When cubic SrF$_2$ (Fm$\bar{3}$m) is calculated with DFT-PBE, the cell volume per atom is 16.7 Å^3/atom. Measurements on it find a volume of 15.54 Å³/atom (diffraction).
When Cu1 O2 Sc1 (P4/mmm) is calculated with DFT-PBE, the D$_{calc}$ is 5.437 g cm⁻³, the average nearest-neighbor distance ⟨d$_{NN}$⟩ is 2.055 Å, the a-axis length is 3.875 Å, the length of lattice vector c is 2.858 Å and the ⟨d⟩ from the Sc site to its 4 NNs is 2.407 Å.
We ran DFT-PBE on rock-salt InSb and found that its bulk modulus is 48 GPa. As measured, InSb (F-43m) has a bulk modulus of 46.2 GPa.
When Li4PH (I41/a) is calculated with PBE+D3(BJ), the calculated electronic band gap is 1.07 eV.
When Br3 Cs2 Na1 (P$\bar{3}$m1) (same cell size and shape as Cs$_2$NaCl$_3$) is calculated with DFT-PBEsol (remark: without LO-TO splitting), the ω$_{max}$(Γ) is 173 cm^-1.
When Si7 Sn3 (R3m) ((0001)-plane biaxial strain: -2.4%) is calculated with HSEsol, the calculated minimum direct band gap is 0.950 eV.
When In2PAs (P-4m2) (-1% uniaxial strain along [001]) is calculated with SevenNet-l3i5+D3(BJ) (machine-learned potential), the cell volume per atom is 27.0 Å^3/atom.
When Sc3GaAl2N6 (Cm) (+1.12% shear strain between [100] and [001]) is calculated with MACE-MPA-0 (machine-learned potential), the strain energy per atom is 0.391 meV atom⁻¹ and the stress in shear is 0.887 GPa.
We ran DFT-PBEsol on Ba3Si4 (P42/mnm) (-0.75% biaxial strain in the (110) plane) and found that its cell volume per atom is 29.5 Å^3/atom.
We ran DFT-r2SCAN on Hf1 Pb3 Se9 Zr2 (P3m1) (at p = 1 GPa) and found that its a-axis length is 7.366 Å, its length of lattice vector c is 9.357 Å, its D$_{calc}$ is 6.395 g cm⁻³, its average nearest-neighbor distance ⟨d$_{NN}$⟩ is 2.646 Å, its minimum first-shell distance around Se is 2.572 Å and its first-shell Se bond distance (max.) is 2.886 Å.
When PtNiSi2 (Pmc21) (+1.2% uniaxial strain along [010]) is calculated with DFT-PBEsol, the cell volume per atom is 13.4 Å^3/atom.
We ran SevenNet-0+D3(BJ) (machine-learned potential) on orthorhombic CaBr$_2$ and found that its cell volume per atom is 32.5 Å^3/atom. When it is measured, the volume is 32.74 Å³/atom (diffraction).
We ran DFT-PBEsol on Al1 Bi1 O6 Sc2 (P$\bar{6}$m2) and found that its CBM effective mass is 0.67 m₀.
When Ge1 Se2 Sn1 (R$\bar{3}$m) ((0001)-plane biaxial strain: -2.4%) is calculated with DFT-PBE, the relative change in the (0001) interplanar spacing is 2.238 %.
When Cr2 Fe2 Ni1 (Fmm2) is calculated with MEAM (force field), the isotropic shear modulus μ (Hill approximation) is 85.44 GPa and the isotropic Young's modulus in the Voigt–Reuss–Hill (VRH) scheme is 221.4 GPa.
When B4 Fe1 (Pnnm) ((010) in-plane biaxial strain of +3%, no out-of-plane cell relaxation) is calculated with DFT-PBE, the mean density of states in a window of roughly ±0.2 eV centred on E$_F$ is 0.323 states/eV per atom.